DFT results

crystal	space group	case	experimental value	theory	remark	result
Zn(OH)2 (zinc hydroxide)	P2_12_12_1	-	formation enthalpy = -153.5 kcal/mol, or -1.331 eV/atom (I, 298 K, stable form)	r²SCAN+rVV10	-	formation energy -1.30 eV atom⁻¹
ScV7O19	R-3	-	-	DD-r²SCANH	-	offset of the lowest direct gap above the band gap computed with DD-r²SCANH 0.10 eV
BaSi (barium monosilicide)	Pnma	-	-	r2SCAN	-	net spin moment 0.00 Bohr magnetons per atom
La3 Sb5 Zr1	P6_3/mcm	-	-	r²SCAN+rVV10	-	cell volume per atom 28.5 Å^3/atom
Cu1 Mn2 Ni1 S4(103) slab	I-42m	-	-	r2SCAN	-	specific surface energy 0.69 J/m²
In1 Ni2 O6 Ru1	R3	-	-	r2SCAN	-	density ρ 6.74 g/cc; cohesive energy per atom 4.80 eV atom⁻¹
Ca4 Ga1 Ge1	P4/mmm	-	-	r2SCAN	-	net spin moment 0.16 Bohr magnetons per atom
Br2 Sc1	P-3m1	-	-	r²SCAN+D4	-	maximum local magnetic moment 0.25 Bohr magnetons; magnetisation μ_0M 0.00 T; magnitude of the spin polarization at the Fermi level 0.00 %; FM stabilisation energy against the most favourable competing order -6 meV per magnetic atom
Be4 Po1 Te3	I-42m	-	-	r²SCAN+rVV10	-	density ρ 5.67 g/cc; energy above the lowest-energy combination of other phases 3 meV atom⁻¹; cohesive energy per atom 3.56 eV atom⁻¹
K2 Se5 Th2(010) slab	Cmc2_1	-	-	r2SCAN	perhaps lowered by a distortion	specific surface energy 0.30 J/m²
Cu1 Ni4 O5(40-3) slab	C2/m	-	-	r²SCAN+U	-	specific surface energy 1.04 J/m²
VMoO5 (vanadyl molybdate)	Pnma	-	VMoO5 (P4/n): volume = 13.30 Å³/atom (diffraction)	r2SCAN	-	cell volume per atom 13.3 Å^3/atom
CdMn3Si2O8	Pmn21	-	-	r²SCAN+U	-	shear modulus μ 49 GPa; Young modulus 129 GPa
Mg2In3	Cmmm	(041) surface	-	r²SCAN+rVV10	-	specific surface energy 0.67 J/m²
TiFeSb	Pnma	-	-	r2SCAN	-	density ρ 7.31 g/cc; energy above the lowest-energy combination of other phases 113 meV atom⁻¹; cohesive energy per atom 4.23 eV atom⁻¹; Fermi-level density of states 0.38 per eV per atom
La4LuON4	C2/m	(31-1) surface	-	r²SCAN+rVV10	-	specific surface energy 1.13 J/m²
Cd3Zn	P63/mmc	-	-	r²SCAN+rVV10	-	cell volume per atom 19.8 Å^3/atom
Cu2BeSiS4	I-4	-	-	HSE06	-	calculated bandgap energy 2.99 eV
HgPo (mercury polonide)	F-43m	face: (1 0 0)	-	r²SCAN+rVV10	-	flatness of the equilibrium crystal habit 1; elongation of the Wulff polyhedron 1
Cu6Ga2Al	P-62m	-	-	PBEsol	-	formation energy -0.12 eV atom⁻¹
Hf1 Mg1 S6 Y2(112) slab	P2_1/c	-	-	r2SCAN	-	specific surface energy 0.72 J/m²
CuRhZrS4	P4122	-	-	HSE06	-	calculated minimum direct energy gap 1.55 eV; calculated band gap with SOC 1.53 eV
Cu1 Ga1 Mg2 Te4	I-42m	-	-	r²SCAN+rVV10	-	bulk modulus B_0 46 GPa
Ac2Pd6Si	P4mm	-	-	r2SCAN	-	shear modulus μ 29 GPa; Young modulus 79 GPa